Calculated properties

We ran DFT (r2SCAN) on trigonal ordered Cd₀.₅Zn₀.₅S₀.₇₅Te₀.₂₅ (P3m1) and found that its theoretical energy separation between the highest filled and lowest empty states is 0.000 eV.
When a two-dimensional (2D) nanosheet of Zr₂TiSnS₅Se₃ is calculated with hybrid DFT (HSE06), the electron affinity is 5.72 eV.
We ran DFT (PBE) on Pb substituting for Ge (4-fold site) in CaBe2Ge2 (Cmme) (1 in 12) and found that its near-Fermi-level density of states (DOS, window half-width ≈ 0.4 eV) is 0.154 states/eV per atom.
When the (112̄0) hexagonal CoNi surface (P6̄m2) (7.3 Å film) is calculated with DFT (r2SCAN), the theoretical band gap is 0.00 eV.
When the Pb_In defect in rhombohedral ordered In₀.₅Ga₀.₅AlO₃ (R3) (1 in 4) is calculated with DFT (PBEsol), the total magnetic moment per cell is 0.926 μB and the maximum site-projected spin moment is 0.204 μB.
We ran DFT (PBE) on Zn substituting for Li in Li2MnCoAs2 (P-4m2) (1 in 8) (remark: doubtful) and found that its a-axis lattice constant is 3.817 Å, its unit-cell parameter c is 6.154 Å, its average distance from the impurity site to the 9 nearest atoms is 2.739 Å and its per-atom volume change ΔV/V0 is -0.673 %.
We ran DFT (r2SCAN) on hexagonal LuAl₃ (P6₃/mmc) and found that its volume is 18.4 A^3/atom.
When a thin (100)-oriented layer of IrO₂ (about 11 Å thick) is calculated with DFT (PBE), the a-axis lattice constant is 3.189 Å, the b-axis length is 4.541 Å, the average nearest-neighbour interatomic distance is 1.976 Å and the thickness d from the bottommost to the topmost atom is 11.06 Å.
We ran PBE+D4 on the (110) surface of β-cristobalite SiO2 (I-42d) (7.1 Å film) and found that its theoretical direct band gap is 4.332 eV. When bulk SiO2 (P42/mnm) is measured, the optical gap is 8.75 eV (single crystal, 290 K, optical absorption threshold).
We ran PBE+D3 on the (112̄0) InN surface (3.6 Å film) and found that its electron affinity is 4.41 eV. As measured, InN (P63mc) has an electron affinity of 5.8 eV (approximate).
When the (001) cotunnite SrF₂ surface (7.4 Å film) is calculated with PBE0@PBE, the electron affinity is 0.68 eV.
When a sheet of WMoSe4 (Pmmn) (1 layer) is calculated with MACE-MPA-0+D3(BJ) (machine-learned potential), the cleaving energy is 0.48 J m-2.
When orthorhombic KCNS is calculated with DFT (PBEsol), the volume is 20.5 A^3/atom. In experiments on it, the volume is 20.93 Å³/atom (diffraction).
We ran WC on orthorhombic MnP (Pnma) and found that its near-Fermi-level density of states (DOS, window half-width ≈ 0.2 eV) is 0.587 states/eV per atom, its spin polarisation of the electronic states near the Fermi level is -31.86 % and its maximum site-projected spin moment is 1.302 μB. Measurements on it find an ordered moment of 1.29 μB (for Mn).
We ran DFT (r2SCAN) on the (112̄0) rhombohedral Ba₂PCl surface (R3̄m) (11.4 Å film) and found that its electron affinity is 2.00 eV.
When MgZn3O4 (Cm) is calculated with DFT (PBE), the average distance from Mg to its 4 nearest neighbors is 1.987 Å.
When a neutral Te-on-W antisite (next to 6 Se) in W2Se3Te (P-3m1) (36-atom cell, from the pure elements) is calculated with vdW-DF-cx (remark: doubtful: it includes the strain energy of another functional's geometry), the formation energy is 4.49 eV.
We ran rev-vdW-DF2 on ε-MoO₃ and found that its theoretical direct band gap is 2.636 eV. Measurements on MoO3 (orthorhombic alpha-MoO3, Pnma) find a smallest direct gap of 3.2 eV (nanostructure, diffuse reflectance spectroscopy).
When rhombohedral WMoN (R3m) is calculated with DFT (PBEsol), the volume is 11.8 A^3/atom.
When rammelsbergite (NiAs₂) (Pnnm) is calculated with WC (remark: doubtful: it includes the strain energy of another functional's geometry), the formation energy is -0.29 eV atom⁻¹.
When rhombohedral PbAl₂SnO₆ (R3) is calculated with DFT-LDA, the volume is 10.6 A^3/atom.
When the (100) tetragonal Pd₃Ag surface (I4/mmm) (7.8 Å film) is calculated with DFT (r2SCAN), the E_vac − EF is 4.97 eV.
When the (010) monoclinic Fe₂CoNi surface (Cm) (5.0 Å film) is calculated with DFT (PBE), the surface formation energy is 2.34 J m-2.
When the (100) FeB-type HfSi surface (Pnma) (6.9 Å film) is calculated with DFT (r2SCAN), the E_vac − EF is 2.80 eV.